First-principles data

Formula & Symmetry & System & measured & Method & Remark & Result \\
\hline
SrPtAgGa2 & P4/nmm & - & - & r2SCAN+SOC & - & average DOS within approximately ±0.2 eV of the Fermi level 0.487 states/eV per atom \\
Hf$_{4}$FePt & P4/mcc, tetragonal & (101) surface plane, 8.3 Å slab & - & BLYP & - & average DOS within approximately ±0.2 eV of the Fermi level 1.097 states/eV per atom \\
TaPt$_{2}$Pd & Pmmn, orthorhombic & - & - & r2SCAN & - & average DOS within approximately ±0.2 eV of the Fermi level 0.399 states/eV per atom \\
FeCo$_{6}$Pd & P3m1, trigonal & (11$\bar{2}$0) surface plane, 3.8 Å slab & - & HSE12 & doubtful: the run may have ended in a false, metastable or unconverged electronic or spin state & average DOS within approximately ±0.2 eV of the Fermi level 0.114 states/eV per atom; DOS spin polarization near E$_{F}$ 38.64 % \\
LaRhAsO & P4/nmm, tetragonal & - & - & LDA & - & average DOS within approximately ±0.2 eV of the Fermi level 0.581 states/eV per atom \\
BaCaNi$_{4}$Ge$_{2}$ & P$\bar{6}$m2, hexagonal & - & - & HSE06 & - & average DOS within approximately ±0.2 eV of the Fermi level 0.501 states/eV per atom \\
VIr$_{3}$ & P6$_{3}$/mmc, hexagonal & - & - & HSE06 & - & average DOS within approximately ±0.2 eV of the Fermi level 0.279 states/eV per atom \\
YCoAl$_{2}$ & - & film with its surfaces parallel to the (001) planes, thickness ≈ 14 Å, Ga substituted for the outermost Al & - & BEEF-vdW & - & average DOS within approximately ±0.2 eV of the Fermi level 0.663 states/eV per atom \\
Ir$_{2}$PdSi$_{2}$ & P4/mbm, tetragonal & (100) surface plane, 10.5 Å slab & - & BLYP & - & average DOS within approximately ±0.2 eV of the Fermi level 0.447 states/eV per atom \\
PdF4 & Cmce & - & - & rev-vdW-DF2 & - & average DOS within approximately ±0.2 eV of the Fermi level 0.542 states/eV per atom \\
BaAg$_{3}$In & - & film with its surfaces parallel to the (100) planes, ~8 Å thick & - & r2SCAN & - & average DOS within approximately ±0.2 eV of the Fermi level 0.575 states/eV per atom \\
Nb$_{4}$W$_{3}$ & Cm, monoclinic & - & - & PBEsol & - & average DOS within approximately ±0.2 eV of the Fermi level 0.718 states/eV per atom; polycrystalline shear modulus in the Voigt-Reuss-Hill approximation 76.92 GPa; Young's modulus (Voigt–Reuss–Hill average) 208.2 GPa; Poisson's ratio ν$_{H}$ in the Hill approximation 0.353; polycrystalline longitudinal sound velocity 5.067 km/s; transverse sound velocity v$_{t}$ of the polycrystalline aggregate 2.414 km/s \\
Ba$_{2}$Al & C2/m, monoclinic & - & - & r2SCAN & - & average DOS within approximately ±0.2 eV of the Fermi level 1.214 states/eV per atom \\
Ti$_{2}$In$_{5}$ & P4/mbm, tetragonal & (100) surface plane, 9.9 Å slab & - & HSEsol & - & average DOS within approximately ±0.2 eV of the Fermi level 0.591 states/eV per atom \\
Y$_{5}$RhPd$_{4}$ & P4/mmm, tetragonal & (101) surface plane, 10.1 Å slab & - & r2SCAN+rVV10 & - & average DOS within approximately ±0.2 eV of the Fermi level 0.530 states/eV per atom \\
ScNiAlN & P4/nmm & - & - & r2SCAN+rVV10 & - & average DOS within approximately ±0.2 eV of the Fermi level 0.375 states/eV per atom \\
vanadium monoxide & P4/nmm, tetragonal & (100) surface plane, 9.8 Å slab & - & r2SCAN+D3(BJ) & - & average DOS within approximately ±0.2 eV of the Fermi level 0.287 states/eV per atom \\
Hf$_{2}$ZrSe$_{4}$Te$_{2}$ & Cm, monoclinic & - & - & LDA & - & average DOS within approximately ±0.2 eV of the Fermi level 0.128 states/eV per atom \\
BaHfAs$_{2}$ & R$\bar{3}$m, rhombohedral & (11$\bar{2}$0) surface plane, 10.0 Å slab & - & mBEEF & - & average DOS within approximately ±0.2 eV of the Fermi level 0.154 states/eV per atom \\
TaPt2 & I4/mmm & (110) surface, 9.5 Å film & - & PBEsol & - & average DOS within approximately ±0.2 eV of the Fermi level 0.544 states/eV per atom \\
Au$_{2}$Ag$_{6}$Sb & Immm, orthorhombic & (010) surface plane, 8.7 Å slab & - & HISS & - & average DOS within approximately ±0.2 eV of the Fermi level 0.241 states/eV per atom \\
Ca$_{3}$NiAl$_{3}$Si$_{2}$ & P$\bar{6}$2m, hexagonal & (10$\bar{1}$0) surface plane, 11.8 Å slab & - & HISS & - & average DOS within approximately ±0.2 eV of the Fermi level 0.475 states/eV per atom \\
Ti2BN & Cmcm & (001) surface, 6.0 Å film & - & HSE06 & - & average DOS within approximately ±0.2 eV of the Fermi level 0.288 states/eV per atom \\
HfNb$_{2}$Si$_{2}$ & P4/mbm, tetragonal & (100) surface plane, 10.2 Å slab & - & r2SCAN+SOC & - & average DOS within approximately ±0.2 eV of the Fermi level 0.686 states/eV per atom \\
Ir2PtNiAl4 & P4mm & - & - & r2SCAN & - & average DOS within approximately ±0.2 eV of the Fermi level 0.243 states/eV per atom \\
ErTiGe & P4/nmm, tetragonal & - & ordered moment = 8.6 μB (for Er, give or take 0.2, at 2 K, by neutron diffraction, on a powder) & v2-sregTM & - & average DOS within approximately ±0.2 eV of the Fermi level 2.260 states/eV per atom; DOS spin polarization near E$_{F}$ -70.65 %; largest single-site spin moment (m$_{max}$) 2.672 μ_B \\
TaVMo & - & film with its surfaces parallel to the (100) planes, thickness t ≈ 8 Å (ordered-cell indices), Nb substitution at the outermost V sites & - & vdW-DF-cx & - & average DOS within approximately ±0.2 eV of the Fermi level 0.878 states/eV per atom \\
Ti$_{3}$GaAl$_{2}$ & C2/m, monoclinic & (100) surface plane, 4.2 Å slab & - & r2SCAN & - & average DOS within approximately ±0.2 eV of the Fermi level 1.578 states/eV per atom \\
In4AsSb3 & C2/m & - & - & r2SCAN+D3(BJ)-ATM & - & average DOS within approximately ±0.2 eV of the Fermi level 0.560 states/eV per atom \\
Sr4Ag & I4/m & (001) surface, 8.1 Å film & - & PBEsol & doubtful & average DOS within approximately ±0.2 eV of the Fermi level 1.090 states/eV per atom \\
CaMn$_{2}$NP & Cmcm, orthorhombic & (100) surface plane, 3.6 Å slab & - & HSE06 & - & average DOS within approximately ±0.2 eV of the Fermi level 0.152 states/eV per atom; DOS spin polarization near E$_{F}$ 93.73 %; largest single-site spin moment (m$_{max}$) 3.800 μ_B \\
LaAu2GaSi & P4/nmm & (100) surface, 6.5 Å film & - & r2SCAN+D3(BJ) & doubtful & average DOS within approximately ±0.2 eV of the Fermi level 0.415 states/eV per atom \\